DFT results

r2SCAN+D3(BJ) run on 2H-SSeW finished: computed minimum direct band gap = 1.768 eV [experiment: SSeW (alloy, P63/mmc): optical gap = 1.77 eV (1 layer, micro-photoluminescence peak)]